MACE-MPA-0 (machine-learned potential) predicts that spinel CdIn2O4 has a bulk elastic modulus of 125 GPa. rev-vdW-DF2 predicts that Se6Sn5 (C2/m) has a formation energy of -0.40 eV atom⁻¹. Experiment gives IO2PbSb (alloy, I4/mmm) a band gap of 2.48 eV (UV/Vis diffuse reflectance). HISS gives IO2PbSb (Cmcm) a calculated Eg^dir of 3.033 eV. Experimentally, Al (phase not stated) has a mean surface energy of 1.08 J/m² (at melting point). r2SCAN+D4 predicts that a (001)-oriented Al surface (P4132) (8.7 Å film) has a surface energy γ of 1.09 J/m2. SCAN+rVV10 gives AuCaGa (C2/m) a calculated E_gap of 0.00 eV. rMS-RPBEl predicts that neutral V_{Ge} (next to 1 Si and 3 Sn) in Ge2Si3Sn (Pm) (24-atom cell, from the pure elements) (remark: doubtful: it includes the strain energy of another functional's geometry) has an energy of formation of 1.31 eV. DFT (PBEsol) gives the (110) surface of K3NbO2S2 (Fmm2) (17.2 Å film) an ionization energy of 5.37 eV. SevenNet-l3i5 (machine-learned potential) gives neutral V_{Zr} in Ba2O6PdZr (Fm-3m) (40-atom cell, from the pure elements) an energy of formation of 12.88 eV.